According to DFT (r2SCAN), L12 PdCu3 (Pm-3m) has a mean atomic volume of 12.4 Å^3/atom. Experiment gives it a volume of 12.56 Å³/atom (diffraction).
At the DFT (r2SCAN) level, hexagonal Na3Sb (P63/mmc) (+1% biaxial strain in the (0001) plane) shows a mean atomic volume of 29.6 Å^3/atom. Experimentally, unstrained Na3Sb (P63/mmc) has a volume of 29.48 Å³/atom (diffraction).